DFT results

Calculations on Ga2In2Se3Te (R3m) with HSEsol yield a computed max. energy gap near EF of 0.606 eV and a computed energy gap between occupied and unoccupied states of 0.606 eV.
Calculations on neutral antisite silicon on the carbon sublattice (Si_C) (site 5 of 6) in SnSi5C6 (P3m1) (48-atom cell) with HSE06@PBE yield a computed max. energy gap near EF of 1.049 eV and a computed energy gap between occupied and unoccupied states of 1.049 eV.
With DFT (r2SCAN), we obtain for a neutral aluminum vacancy (V_Al) (site 2 of 2) in Al2Ga3N5 (R3m) (40-atom cell) a computed max. energy gap near EF of 0.788 eV and a computed energy gap between occupied and unoccupied states of 0.508 eV. In experiments on Al0.4Ga0.6N (alloy, wurtzite, P63mc), the band gap is 4.22 eV (film, 295 K, optical transmission).
With HSE06@PBE, we obtain for ZrCd2O4 (Fd-3m) a computed max. energy gap near EF of 3.570 eV and a computed energy gap between occupied and unoccupied states of 3.570 eV.
With DFT-PBEsol, we obtain for an indium atom occupying a zirconium lattice site (In_Zr) in HfZrO4 (P21/m) (1 in 4) a computed max. energy gap near EF of 3.956 eV and a computed energy gap between occupied and unoccupied states of 0.189 eV.
Calculations on KMgBi (P4/nmm) with r2SCAN+rVV10 yield a computed max. energy gap near EF of 0.921 eV and a computed energy gap between occupied and unoccupied states of 0.921 eV. In experiments on it, the band gap is 0.02 eV (single crystal, 5.2 K, scanning tunnelling spectroscopy).
With HSE06@PBE, we obtain for α-KHF2 a computed max. energy gap near EF of 9.466 eV and a computed energy gap between occupied and unoccupied states of 9.466 eV.
Calculations on a neutral Hf vacancy (site 1 of 2) in Hf2GeSiO8 (I-4) (24-atom cell) with DFT-PBEsol yield a computed max. energy gap near EF of 3.552 eV and a computed energy gap between occupied and unoccupied states of 0.000 eV.
Calculations on Al2Ga5InN8 (I-4m2) with HSE06@PBE yield a computed max. energy gap near EF of 2.972 eV and a computed energy gap between occupied and unoccupied states of 2.972 eV.
Calculations on a neutral tin vacancy (V_Sn) in SnSi4C5 (R3m) (40-atom cell) with PBE0 (remark: doubtful: the moment doesn't fit the electron count, so bands are partly filled on this k-mesh) yield a computed max. energy gap near EF of 0.473 eV, a computed energy gap between occupied and unoccupied states of 0.000 eV, a total spin magnetic moment of the cell of 1.5 Bohr magnetons and a maximum site-projected spin moment of 0.380 Bohr magnetons.
Calculations on Zr3GeO8 (I-42m) with hybrid DFT (HSE06) yield a computed max. energy gap near EF of 5.694 eV and a computed energy gap between occupied and unoccupied states of 5.694 eV.
Calculations on the neutral hydrogen interstitial (H_i) in willemite-II Si3N4 (28-atom cell) with LAK yield a computed max. energy gap near EF of 5.089 eV and a computed energy gap between occupied and unoccupied states of 0.000 eV. Experiment gives undoped Si3N4 (amorphous) a band gap of 5.0 eV (298 K).
Calculations on a phosphorus atom occupying a sulfur lattice site (P_S) (site 3 of 4) in ZrHfS4 (P-3m1) (1 in 24) with hybrid DFT (HSE06) (remark: doubtful) yield a computed max. energy gap near EF of 0.789 eV, a total spin magnetic moment of the cell of 0.499 Bohr magnetons and a maximum site-projected spin moment of 0.093 Bohr magnetons.
Calculations on Si substituting for N (site 2 of 4) in ScAl3N4 (Pm) (6.25% Si) with DFT-PBEsol yield a computed max. energy gap near EF of 1.610 eV and a computed energy gap between occupied and unoccupied states of 0.121 eV.
With DFT-PBE, we obtain for Pb4SSe3 (R-3m) a computed max. energy gap near EF of 0.212 eV and a computed energy gap between occupied and unoccupied states of 0.212 eV.
With vdW-DF-C09, we obtain for ZnF2 (Pbcn) a computed max. energy gap near EF of 3.976 eV and a computed energy gap between occupied and unoccupied states of 3.976 eV. In the lab, ZnF2 (P42/mnm) shows a band gap of 7.0 eV.
With vdW-DF-cx, we obtain for neutral antisite selenium on the zinc sublattice (Se_Zn) in ZnLi2OSe (P4/mmm) (40-atom cell) a computed max. energy gap near EF of 0.223 eV and a computed energy gap between occupied and unoccupied states of 0.024 eV.
With DFT-PBE, we obtain for a neutral F vacancy (2-fold site) in MgHgF4 (Cmmm) (under -0.8% of biaxial strain in the (100) plane ({110} on the underlying tetragonal axes), 24-atom cell) a computed max. energy gap near EF of 1.753 eV and a computed energy gap between occupied and unoccupied states of 0.000 eV.
Calculations on NaLiNb2O6 (R3) with DFT (LDA) yield a computed max. energy gap near EF of 3.087 eV and a computed energy gap between occupied and unoccupied states of 3.087 eV.
Calculations on neutral antisite gallium on the antimony sublattice (Ga_Sb) (next to 2 Al and 2 Ga) in AlGa2InSb4 (Pmm2) (under -1.6% of biaxial strain in the (001) plane ({001} on the underlying tetragonal axes), 32-atom cell) with DFT-PBE yield a computed max. energy gap near EF of 0.236 eV and a computed energy gap between occupied and unoccupied states of 0.000 eV.
Calculations on N substituting for O (next to 2 Ca and 2 Zn) in CaZn3O4 (Amm2) (25% N) with DFT (r2SCAN) yield a computed max. energy gap near EF of 0.408 eV and a computed energy gap between occupied and unoccupied states of 0.408 eV.
Calculations on MoSSe (P-6m2) with DFT (LDA) yield a computed max. energy gap near EF of 0.558 eV and a computed energy gap between occupied and unoccupied states of 0.558 eV. When MoSSe (P3m1) is measured, the optical gap is 1.78 eV (film, 1 layer, 0 K, photoluminescence of the neutral exciton).
Calculations on Pb3S2Se (C2/m) with DFT (LDA) yield a computed max. energy gap near EF of 0.248 eV and a computed energy gap between occupied and unoccupied states of 0.248 eV.
Calculations on W2SSe2Te (P3m1) with DFT (LDA) yield a computed max. energy gap near EF of 0.603 eV and a computed energy gap between occupied and unoccupied states of 0.603 eV.
With DFT-PBEsol, we obtain for neutral antisite phosphorus on the aluminum sublattice (P_Al) (site 3 of 4) in Al4In2P3As3 (Cm) (36-atom cell) a computed max. energy gap near EF of 0.519 eV and a computed energy gap between occupied and unoccupied states of 0.221 eV.
With hybrid DFT (HSE06), we obtain for GeSi2 (P3m1) a computed max. energy gap near EF of 1.108 eV and a computed energy gap between occupied and unoccupied states of 1.108 eV.
With hybrid DFT (HSE06), we obtain for GaInCu2O4 (P-3m1) a computed max. energy gap near EF of 1.986 eV and a computed energy gap between occupied and unoccupied states of 1.986 eV.
With HSE06@PBE, we obtain for the neutral hydrogen interstitial (H_i) in low cristobalite (SiO2) (24-atom cell) a computed max. energy gap near EF of 5.370 eV, a computed energy gap between occupied and unoccupied states of 5.370 eV, a total spin magnetic moment of the cell of 1 Bohr magnetons and a maximum site-projected spin moment of 0.263 Bohr magnetons. Experimentally, undoped SiO2 (amorphous) has a band gap of 8.8 eV (photoconductivity threshold taken as the gap).
With revPBE, we obtain for neutral antisite phosphorus on the arsenic sublattice (P_As) (site 1 of 3) in Ga2AsP (P3m1) (36-atom cell) a computed max. energy gap near EF of 1.125 eV and a computed energy gap between occupied and unoccupied states of 1.125 eV. Experiment gives undoped Ga2AsP (alloy, F-43m) a band gap of 2.0 eV (300 K).
Calculations on a neutral O vacancy (next to 4 Sn) in MgSnO2 (P21/m) (32-atom cell) with HSE06@PBE yield a computed max. energy gap near EF of 1.550 eV and a computed energy gap between occupied and unoccupied states of 1.550 eV.
With DFT-PBEsol, we obtain for beta-Zr2N2S a computed max. energy gap near EF of 0.539 eV and a computed energy gap between occupied and unoccupied states of 0.539 eV. When Zr2N2S (P63/mmc) is measured, the optical gap is 2.9 eV (film, nanostructure, 99 nm, ellipsometry).
With PBE+D3(BJ), we obtain for Li4Br3Cl (Pm-3m) a computed max. energy gap near EF of 5.192 eV and a computed energy gap between occupied and unoccupied states of 5.192 eV.